Compound & Space group & System & experiment & Theory & Remark & Result \\
\hline
rhombohedral BaTiO3 & R3m & N substituting for O, 1 in 21 & undoped BaTiO3 (P4mm): band gap = 3.2 eV & r2SCAN+rVV10 & - & theoretical max. energy gap near E$_{F}$ 1.219 eV; theoretical HOMO-LUMO gap 1.219 eV \\
LaLuTa$_{2}$O$_{8}$ & C2 & - & - & GGA-PBE & - & theoretical max. energy gap near E$_{F}$ 3.965 eV; theoretical HOMO-LUMO gap 3.965 eV \\
BC$_{15}$ & - & 2D sheet, middle pair & - & WC & - & theoretical max. energy gap near E$_{F}$ 0.388 eV; theoretical HOMO-LUMO gap 0.000 eV \\
In6PAs5 & Cm & - & - & r2SCAN meta-GGA & - & theoretical max. energy gap near E$_{F}$ 0.220 eV; theoretical HOMO-LUMO gap 0.220 eV \\
perovskite KMgF3 & Pm-3m & - & - & r2SCAN+rVV10 & - & theoretical max. energy gap near E$_{F}$ 8.331 eV; theoretical HOMO-LUMO gap 8.331 eV \\
WMoSTe$_{3}$ & P3m1 & - & - & HSE06@PBE & - & theoretical max. energy gap near E$_{F}$ 0.905 eV; theoretical HOMO-LUMO gap 0.905 eV \\
moissanite-6H (SiC) & - & B substituting for C (site 1 of 3), 16.7% B & undoped SiC (6H, P63mc): band gap = 3.0 eV (298 K) & GFN1-xTB (tight binding) & - & theoretical max. energy gap near E$_{F}$ 0.379 eV; theoretical HOMO-LUMO gap 0.000 eV \\
MgHgZn$_{2}$S$_{4}$ & P3m1 & Sb substituting for S (next to 3 Hg and 1 Zn), 1 in 16 & - & HSE06 hybrid DFT & doubtful & theoretical max. energy gap near E$_{F}$ 0.831 eV; net μ$_{spin}$ per cell 0.000 μ_B; largest single-site spin moment (m$_{max}$) 0.000 μ_B \\
ordered SnS$_{1.5}$Se$_{0.5}$ & - & neutral Se antisite on the S site (site 1 of 3) in a sheet, 36-atom cell & - & GGA-PBE & - & theoretical max. energy gap near E$_{F}$ 0.988 eV; theoretical HOMO-LUMO gap 0.988 eV \\
GeSi$_{5}$ & P-1 & P substituting for Ge, 1 in 4 & - & GGA-PBEsol & - & theoretical max. energy gap near E$_{F}$ 0.345 eV; theoretical HOMO-LUMO gap 0.000 eV \\
ZnFe2O4 & I41/amd & Co substituting for Fe, 1 in 8 & undoped ZnFe2O4 (Fd-3m): optical gap = 1.92 eV & PBEsol+U & - & theoretical max. energy gap near E$_{F}$ 0.980 eV; theoretical HOMO-LUMO gap 0.980 eV \\
ordered GaAs$_{0.75}$P$_{0.25}$ & P-43m & neutral As antisite on the Ga site, 32-atom cell & GaAs0.75P0.25 (alloy, F-43m): band gap = 1.72 eV (film, photoluminescence) & HSE06@PBE & - & theoretical max. energy gap near E$_{F}$ 0.742 eV; theoretical HOMO-LUMO gap 0.742 eV \\
Zn$_{4}$Te$_{2}$SeS & P-42m & neutral Te antisite on the S site, 32-atom cell & - & revPBE & - & theoretical max. energy gap near E$_{F}$ 1.224 eV; theoretical HOMO-LUMO gap 1.224 eV \\
wurtzite AlN & - & Si substituting for N, 1 in 18 & undoped AlN (wurtzite, P63mc): band gap = 6.2 eV (300 K, direct) & PBE0 & - & theoretical max. energy gap near E$_{F}$ 2.207 eV; theoretical HOMO-LUMO gap 0.000 eV; net μ$_{spin}$ per cell 1 μ_B; largest single-site spin moment (m$_{max}$) 0.231 μ_B \\
Ge3Si3N8 & C2 & - & - & GGA-PBEsol & - & theoretical max. energy gap near E$_{F}$ 2.942 eV; theoretical HOMO-LUMO gap 2.942 eV \\
Cd$_{2}$ZnSeTe$_{2}$ & Imm2 & - & - & GGA-PBE & - & theoretical max. energy gap near E$_{F}$ 0.768 eV; theoretical HOMO-LUMO gap 0.768 eV \\